{"formula": "Cd2Hg4STe5", "sg": "#156", "case": "+1% uniaxial strain along [1-100]", "xc": "Stillinger-Weber (force field)", "energy difference ΔE with respect to the unstrained lattice [meV per atom]": 0.488, "applied uniaxial stress (σ > 0 for tension) [GPa]": 0.490}
{"formula": "Al2S5SeZn3", "sg": "#146", "xc": "r2SCAN+D3(BJ)", "CBM effective mass [m_e]": 0.23}
{"formula": "AgAuZn2Zr2", "sg": "#187", "case": "at 2.5 GPa", "xc": "hybrid DFT (HSE06)", "density of states N(E) averaged over approximately E_F ± 0.2 eV [states/eV per atom]": 0.533}
{"formula": "strontium tin oxide (SrSnO3)", "sg": "#148", "xc": "hybrid DFT (HSE06)", "calculated energy gap [eV]": 4.5, "experiment": "SrSnO3 (Pnma): band gap 4.16 eV"}
{"formula": "Cd3Se4Zn", "sg": "#160", "case": "on the lattice of Cd3ZnS4", "xc": "DFT (PBEsol)", "calculated energy gap [eV]": 0.8}
{"formula": "AuC2N3", "sg": "#63", "xc": "SOGGA", "remark": "doubtful", "harmonic average of the effective mass of holes over crystal directions [m_e]": 0.787}
{"formula": "SnSi9", "sg": "R3m", "xc": "hybrid DFT (HSE06)", "calculated energy gap [eV]": 0.4}
{"formula": "GeNO2Sc", "sg": "#74", "xc": "mBJ", "calculated energy gap [eV]": 2.4}
{"formula": "AsBa2", "sg": "#139", "case": "-1.5% biaxial strain in the (100) plane", "xc": "hybrid DFT (HSE06)", "density of states N(E) averaged over approximately E_F ± 0.2 eV [states/eV per atom]": 0.393, "energy difference ΔE with respect to the unstrained lattice [meV per atom]": 4.294, "⟨σ_∥⟩ (tension positive) [GPa]": -1.145}
{"formula": "L12 Pt3Zr", "case": "-1.5% biaxial strain in the (001) plane", "xc": "EAM (force field)", "cell volume per atom [Å³ per atom]": 17, "experiment": "unstrained Pt3Zr (Pm-3m): volume 15.88 Å³/atom (diffraction)"}
{"formula": "CN2O2Y2", "sg": "#164", "case": "on the lattice of Lu2CN2O2", "xc": "DFT (PBEsol)", "lowest optical-branch frequency at the BZ center (negative for an imaginary mode) [cm-1]": 117.6, "mean electronic dielectric constant ε_∞": 4.195, "polarization-averaged long-wavelength refractive index": 2.048, "extraordinary minus ordinary refractive index": 0.312}
{"formula": "La4SSe3", "sg": "#221", "xc": "revTPSS", "E_f [eV per atom]": -2.1}
{"formula": "Br4CsGeRb", "sg": "#107", "xc": "LDA (VWN)", "harmonic average of the effective mass of holes over crystal directions [m_e]": 0.167}
{"formula": "C2N2Se2Sr", "sg": "#15", "xc": "hybrid DFT (HSE06)", "calculated energy gap [eV]": 4.4}
{"formula": "LiKMoSe4", "sg": "I-4", "xc": "DFT (PBEsol)", "lowest optical-branch frequency at the BZ center (negative for an imaginary mode) [cm-1]": -28.16, "mean electronic dielectric constant ε_∞": 4.221, "polarization-averaged long-wavelength refractive index": 2.054}
{"formula": "IrLaSr2Y", "sg": "#123", "xc": "DFT (PBEsol)", "density of states N(E) averaged over approximately E_F ± 0.2 eV [states/eV per atom]": 1.015, "Hill-averaged shear modulus G_H [GPa]": 16.65, "polycrystalline Young's modulus (Hill) [GPa]": 43.58, "elastic stiffness constant C11 [GPa]": 66.85, "elastic stiffness constant C12 [GPa]": 12.55, "elastic stiffness constant C13 [GPa]": 22.60}